Computed values

r2SCAN+rVV10 gives BiTlF<sub>6</sub> (space group R-3) an enthalpy of formation of -2.12 eV/atom.
As measured, TeO2 (P43212) has a formation enthalpy of -322.7 kJ/mol (298.15 K). r2SCAN+rVV10 gives TeO<sub>2</sub> (space group Pma2) an enthalpy of formation of -0.81 eV/atom.
r2SCAN meta-GGA predicts that Pb<sub>2</sub>SiN<sub>4</sub> (space group Fd-3m) has an enthalpy of formation of 0.55 eV/atom.
r2SCAN meta-GGA predicts that PbCa<sub>2</sub>H<sub>2</sub> (space group I4/mmm) has an enthalpy of formation of -0.71 eV/atom.
r2SCAN meta-GGA gives GaZn<sub>2</sub>AgSe<sub>4</sub> (space group I-4) an enthalpy of formation of -0.68 eV/atom.
r2SCAN+rVV10 predicts that Sn<sub>5</sub>Sb<sub>4</sub>Te<sub>3</sub> (space group P3m1) (NM calculation) has an enthalpy of formation of -0.11 eV/atom.
HSE06 hybrid DFT gives AlSc<sub>3</sub>B (space group Pm-3m) an enthalpy of formation of -0.35 eV/atom.
DFT (PBEsol) predicts that BeNi<sub>2</sub>Si<sub>2</sub> (space group P-3m1) has an enthalpy of formation of -0.54 eV/atom.
r2SCAN+rVV10 predicts that Cd<sub>3</sub>Au<sub>2</sub>KSb (space group P4/nmm) has an enthalpy of formation of -0.28 eV/atom.
r2SCAN+U gives Li2CoF4 (space group C2/m) an enthalpy of formation of -2.80 eV/atom.
r2SCAN meta-GGA gives HgGe<sub>6</sub>Si<sub>12</sub>N<sub>24</sub> (space group P-6) an enthalpy of formation of -0.80 eV/atom.
Experimentally, Na3PO4 (P-421c) has a formation enthalpy of -1917.4 kJ/mol (298 K). r2SCAN meta-GGA gives Na<sub>3</sub>PO<sub>4</sub> (space group P2<sub>1</sub>3) an enthalpy of formation of -2.32 eV/atom.
In experiments on GaAsO4 (P3121), the formation enthalpy is -240.6 kcal/mol (298 K). r2SCAN meta-GGA gives GaAsO<sub>4</sub> (space group C222<sub>1</sub>) an enthalpy of formation of -1.64 eV/atom.
r2SCAN+D4 gives HfTe (space group P4/nmm) an enthalpy of formation of -0.79 eV/atom.
r2SCAN meta-GGA gives Ga<sub>5</sub>PdCa<sub>3</sub> (space group P-62m) an enthalpy of formation of -0.63 eV/atom.
DFT (PBEsol) predicts that PbCuSr (space group P6<sub>3</sub>/mmc) has an enthalpy of formation of -0.24 eV/atom.